compound & symmetry & system & theory & remark & result & observed \\
\hline
VTaO4 & I-4m2, no. 119 & spins alternating (101) planes & r²SCAN & doubtful: it includes the strain energy of another functional's geometry & energy relative to the solution obtained from ferromagnetic initial spins 101.3 meV per V atom & - \\
Zn2TiMnO6 & P4/mmm, no. 123 & - & PET-OMat-S (machine-learned potential) & not the ground state & mean atomic volume 10.9 Å³ per atom & - \\
Hf2ZrSi3N8 & P1 & +2% biaxial strain in the (010) plane, other dimensions held & optB88-vdW & - & mh* (harmonic average over directions) 1.426 m_0 & - \\
Ag2In3 & C2/m, no. 12 & at 0.5 GPa & GGA-PBEsol & doubtful: the k-mesh, or the interpolation on it, may be too coarse & unit-cell parameter a 5.729 angstrom; lattice parameter b 3.203 angstrom; unit-cell parameter c 11.55 angstrom; mean NN distance 2.887 angstrom; shortest In–X distance (X in the first shell) 2.887 angstrom; longest In–X distance (X = first-shell neighbor) 3.282 angstrom & - \\
TiSO5 & Pnma, no. 62 & -2% uniaxial strain along [010] & GGA-PBEsol & - & total energy per atom referenced to zero strain 2.512 meV atom⁻¹; applied uniaxial stress (σ > 0 for tension) -2.689 GPa & - \\
SiGe & P3m1, no. 156 & - & GFN1-xTB (tight binding) & - & mean atomic volume 23.1 Å³ per atom & - \\
KMnS2 & C2/c, no. 15 & +1.6% uniaxial strain along [100] & GGA-PBE & - & max. atomic spin moment ms 1.715 Bohr magnetons; total energy per atom referenced to zero strain 0.388 meV atom⁻¹; applied uniaxial stress (σ > 0 for tension) 0.376 GPa & - \\
Ge3SiO8 & P2/m, no. 10 & - & GLLB-SC & - & calculated minimum direct band gap 3.789 eV & - \\
Ge2SiC & P-6m2, no. 187 & at 1.5 GPa & r2SCAN+D3(BJ) & without LO-TO splitting & highest Γ-point phonon frequency 513 cm⁻¹ & - \\
CaIn2ZrO6 & R32, no. 155 & - & r²SCAN & doubtful & mh* (harmonic average over directions) 1.469 m_0 & - \\
RbCdF3 & Pm-3m & -0.75% biaxial strain in the (110) plane & GGA-PBE & without LO-TO splitting & highest Γ-point phonon frequency 402 cm⁻¹ & - \\
NaBH4 & P42/nmc & started as P-421c & GGA-PBE & - & mean atomic volume 9.3 Å³ per atom & - \\
HfZrSe4 & C2/m, no. 12 & - & HSE & doubtful: the step to a band edge, which was taken from another method's bands, may not hold here & calculated band gap 0.77 eV & - \\
MoReSe4 & P-6m2 & - & r²SCAN & - & net spin moment 0.17 Bohr magnetons per atom & - \\
InGa3S4 & P3m1 & - & DFT-LDA & - & elastic stiffness coefficient c13 12.87 GPa; elastic stiffness coefficient c33 42.81 GPa; elastic stiffness coefficient c44 10.67 GPa & - \\
rocksalt yttrium(III) phosphide & - & - & DFT-LDA & - & mean atomic volume 21.4 Å³ per atom & volume 22.57 Å³/atom (diffraction) \\
ScAl3C3 & P63/mmc, no. 194 & -1% uniaxial strain along [0001] & CHGNet 0.3.0 (machine-learned potential) & - & total energy per atom referenced to zero strain 0.732 meV atom⁻¹; applied uniaxial stress (σ > 0 for tension) -1.960 GPa & - \\
trizirconium tetranitride & I-43d, no. 220 & - & SevenNet-0+D3(BJ) (machine-learned potential) & - & lowest optical phonon frequency at Γ (imaginary shown as negative) 87.02 cm⁻¹ & - \\
InGaTe2 & I222, no. 23 & +0.75% uniaxial strain along [100] & GGA-PBE & - & mean atomic volume 31.0 Å³ per atom & - \\
Sr2HfTiO6 & P4/mmm, no. 123 & -1% uniaxial strain along [100] & GGA-PBEsol & - & mean atomic volume 12.8 Å³ per atom & - \\
TiF2Cl2 & Cmmm, no. 65 & -1% biaxial strain in the (010) plane & rev-vdW-DF2 & doubtful & mh* (harmonic average over directions) 1.485 m_0 & - \\
TaSi3C2Ge2 & P3m1, no. 156 & at 6 GPa & DFT-LDA & - & N(E) within ~0.2 eV of EF 0.439 states/eV per atom & - \\
SnSeO4 & Pnma, no. 62 & - & GGA-PBE & - & calculated minimum direct band gap 2.807 eV & - \\
tetragonal Nb4N3 & - & - & SevenNet-0 (machine-learned potential) & - & mean atomic volume 12.2 Å³ per atom & - \\